As measured, unstrained InAs (F-43m) has a volume of 27.79 Å³/atom (diffraction). Within PBE, wurtzite InAs [P6_3mc] (-4.5% biaxial strain in the (0001) plane) is found to have a volume of 27.7 Å3/atom.